First-principles data

[WC] trigonal RuNi intermetallic [P3m1]: DOS near E_F (about ±0.2 eV) = 1.563 states/eV per atom, largest single-site spin moment (m_max) = 0.000 Bohr magnetons
[optB88-vdW] orthorhombic niobium vanadium ruthenium silicide (Nb2VRu3Si3) [Amm2] (remark: doubtful: it includes the strain energy of another functional's geometry): formation energy = -0.50 eV per atom
[rev-vdW-DF2] hcp Ru [P63/mmc], +0.75% biaxial strain in the (0001) plane: DOS near E_F (about ±0.2 eV) = 0.803 states/eV per atom, mean Fermi velocity ⟨v_F⟩ = 6.759 10⁵ m/s, ΔE vs. the undeformed cell = 3.073 meV atom⁻¹, mean in-plane stress σ_∥ (positive = tensile) = 4.663 GPa
[PBEsol] monoclinic yttrium scandium aluminum nitride (Y2ScAlN4) [P2/m]: V/N = 12.1 A^3/atom
[PET-OMat-S (machine-learned potential)] monoclinic sodium manganese fluoride (NaMnF4) [P2_1/c], ε_biax = +1% in the (001) plane: V/N = 13.8 A^3/atom; vs experiment: unstrained NaMnF4 (P21/c): volume 12.81 Å³/atom (diffraction)
[PBE] orthorhombic lanthanum dititanate [Cmc2_1], -2.25% (001) biaxial strain, out-of-plane dimension fixed: computed electronic band gap = 3.03 eV; vs experiment: La2Ti2O7 (P21): optical gap 4.05 eV (from a Tauc plot, at an unstated temperature, by diffuse reflectance, on a powder)
[SevenNet-l3i5 (machine-learned potential)] rhombohedral potassium bismuth oxide (KBiO2) [R-3m]: Voigt–Reuss–Hill shear modulus = 32.29 GPa, E_VRH = 82.43 GPa, C11 = 130.6 GPa, C12 = 45.50 GPa, C13 = 30.53 GPa, C33 = 91.03 GPa
[r2SCAN] orthorhombic vanadium pentasulfide (V2S5) [Pbam], P = 1.5 GPa: DOS near E_F (about ±0.4 eV) = 0.524 states/eV per atom
[r2SCAN] tetragonal BaFCl [P4/nmm]: computed minimum direct band gap = 5.957 eV
[PBE] monoclinic FeNi4 intermetallic [C2/m]: shortest Fe nearest-neighbour distance = 2.491 Å, distance from iron to the furthest atom in its first coordination sphere = 2.512 Å
[PBEsol] trigonal Sn3S2Se [P-3m1]: C44 = 50.54 GPa, ν_H = 0.278, longitudinal sound velocity v_l (polycrystalline) = 4.199 km/s, transverse sound velocity v_t of the polycrystalline aggregate = 2.328 km/s, θ_D from the mean sound velocity = 265.8 K
[SevenNet-l3i5+D3(BJ) (machine-learned potential)] HfZrI4Cl4 [P2]: lowest q = 0 optical phonon frequency ν_opt (minus sign if imaginary) = 23.43 cm-1